Q: What does r²SCAN give for ε-Bi2O3 [Pccn] (-1.5% biaxial strain in the (100) plane)?
A: The volume is 18 Å³ per atom.
Experiment gives unstrained Bi2O3 (Pccn) a volume of 17.62 Å³/atom (293 K, diffraction).

Q: What does r²SCAN give for rhombohedral ZnIn4N4S [R3m] ((0001) in-plane biaxial strain of -1%)?
A: The volume is 16 Å³ per atom.

Q: What does SCAN+rVV10 give for AgInSnTe4 [I-4]?
A: The volume is 34 Å³ per atom.

Task: estimate the r²SCAN result for tetragonal Sc2FeCuCo4C2 [I4/mmm] (external pressure of 2 GPa).
Answer: volume 11 Å³ per atom

Q: What does r²SCAN+D3(BJ) give for orthorhombic HRhS2 [Pmn21] ((010) in-plane biaxial strain of +1%)?
A: The volume is 16 Å³ per atom.

Q: What does DFT-LDA give for Cs2RbTlCl4 [I4/mmm]?
A: The volume is 35 Å³ per atom.

Task: estimate the optPBE-vdW result for trigonal TiSnS2Te2 [P3m1].
Answer: volume 27 Å³ per atom

Q: What does rVV10 give for Ti3S5Se [Cm]?
A: The volume is 20 Å³ per atom.

Q: What does MACE-MPA-0 (machine-learned potential) give for tetragonal CsLiCl2 [P4/nmm]?
A: The volume is 30 Å³ per atom.

Q: What does PET-OMat-S (machine-learned potential) give for orthorhombic Al2STe2 [Imm2]?
A: The volume is 30 Å³ per atom.

Q: What does r²SCAN give for FeB-type MnB [Pnma] (+1% biaxial strain in the (100) plane)?
A: The volume is 8 Å³ per atom.
When unstrained MnB (Pnma) is measured, the volume is 8.59 Å³/atom (300 K, diffraction).

Task: estimate the rVV10 result for monoclinic AgNCO [P21/m].
Answer: volume 15 Å³ per atom
Measurements on it find a volume of 14.89 Å³/atom (diffraction).

Q: What does r²SCAN give for Ga2SSe2 [Imm2]?
A: The volume is 24 Å³ per atom.

Task: estimate the GGA-PBEsol result for triclinic SnHfSiGeO7 [P1] (under uniaxial strain of -1.2% in the [001] direction).
Answer: volume 13 Å³ per atom

Task: estimate the r²SCAN result for orthorhombic NbNiIrPt [Pmmm].
Answer: volume 14 Å³ per atom

Task: estimate the PET-OMat-S (machine-learned potential) result for trigonal ScCu2YO4 [P-3m1].
Answer: volume 14 Å³ per atom